Simulation summary

We ran PBEsol on monoclinic silver(I) carbonate (+1.5% biaxial strain in the (100) plane) (remark: without LO-TO splitting) and found that its highest optical phonon frequency at Γ is 1489 cm^-1.

When Fe3Rh2Ge (Fd-3m) is calculated with PBE, the E_f is 0.0 eV per atom.

We ran PBE on GeSi₃O₈ (C2) (-1% biaxial strain in the (001) plane) and found that its lattice constant a is 7.134 Å, its cell length b is 7.131 Å, its unit-cell parameter c is 7.104 Å, its density ρ is 2.618 g/cm3, its mean NN distance is 1.639 Å and its shortest Ge nearest-neighbour distance is 1.753 Å.

When aluminium antimonide is calculated with GW (G₀W₀@PBEsol), the theoretical Eg is 1.7 eV. When AlSb (F-43m) is measured, the band gap is 1.6 eV.

When intermetallic AuAg₂In₂ (Aea2) is calculated with PBEsol, the lattice constant a is 7.449 Å, the cell length b is 5.775 Å, the unit-cell parameter c is 9.574 Å, the density ρ is 10.36 g/cm3 and the mean NN distance is 2.746 Å.

When intermetallic Co₃Pd (Imm2) (spins ferromagnetic) is calculated with PBEsol, the magnetic moment per atom is 1.4 μB per atom.

When Al₈Te₂Se₃S₃ (Cm) is calculated with r2SCAN+D3(BJ), the density ρ is 3.299 g/cm3, the mean NN distance is 2.422 Å, the lattice constant a is 16.66 Å, the cell length b is 3.764 Å, the unit-cell parameter c is 12.97 Å and the β angle of the conventional unit cell is 95.97 °.

We ran r2SCAN on Hf3Nb3C4 (P3m1) and found that its density of electronic states g(E) within roughly 0.2 eV on either side of the Fermi level is 0.596 states/eV per atom.

When intermetallic Ta₃Al₅ (Pmmm) (-2% biaxial strain in the (001) plane) is calculated with PET-OMat-S (machine-learned potential), the V/N is 16 Å^3/atom.

We ran PET-OMAD-S (machine-learned potential) on CsCl-type ruthenium monosilicide and found that its ΔE relative to P213 is -13.34 meV atom⁻¹.

We ran Stillinger-Weber (force field) on CdZnSSe (Cm) (-1.5% biaxial strain in the (010) plane) and found that its V/N is 23 Å^3/atom.

We ran PBE on Pt₂Pd₂GeSi₃ (Pm) and found that its shortest Si nearest-neighbour distance is 2.413 Å and its d_max from Si to its first coordination shell is 2.910 Å.